Computed values

r2SCAN+rVV10 predicts that Gd4Bi3 (I-43d) has an average volume per atom of 29.8 A^3/atom.

r2SCAN meta-GGA predicts that KLiMg2H6 (P-31m) has an average volume per atom of 14.1 A^3/atom.

HSE06 hybrid DFT gives Be2BrCl3 (P21) an average volume per atom of 27.0 A^3/atom.

r2SCAN+rVV10 predicts that SnI$_{2}$F$_{2}$ (C2/m) has an average volume per atom of 27.5 A^3/atom.

r2SCAN meta-GGA gives K$_{2}$OsO$_{4}$ (P$\bar{6}$2m) an average volume per atom of 15.9 A^3/atom.

PBE0 predicts that SrThF$_{6}$ (P$\bar{6}$m2) has an average volume per atom of 13.9 A^3/atom.

As measured, AgGaO2 (Pna21) has a volume of 13.59 Å³/atom (293 K, diffraction). r2SCAN meta-GGA predicts that 2H-AgGaO$_{2}$ has an average volume per atom of 12.0 A^3/atom.

r2SCAN+U gives Rb2KFeF5 (Fmmm) an average volume per atom of 18.2 A^3/atom.

r2SCAN+D4 predicts that Bi$_{2}$Sb$_{2}$Te$_{3}$Se$_{3}$ (R$\bar{3}$m) has an average volume per atom of 31.2 A^3/atom.

r2SCAN meta-GGA gives BaLaMnFeO$_{6}$ (P4/nmm) an average volume per atom of 11.9 A^3/atom.

r2SCAN meta-GGA gives LuSc$_{3}$N$_{4}$ (Pm$\bar{3}$m) an average volume per atom of 11.9 A^3/atom.

r2SCAN+rVV10 gives Gd(OH)Se (P21/m) an average volume per atom of 17.1 A^3/atom.

r2SCAN+rVV10 predicts that MgAl2Se4 (I-4) has an average volume per atom of 25.1 A^3/atom.

r2SCAN meta-GGA predicts that Na$_{2}$CaPbO$_{4}$ (P2/c) has an average volume per atom of 13.1 A^3/atom.

r2SCAN meta-GGA predicts that KBaLaVO5 (P4/n) has an average volume per atom of 15.6 A^3/atom.

r2SCAN+U predicts that hexagonal Cs$_{2}$AgCrCl$_{6}$ has an average volume per atom of 28.0 A^3/atom.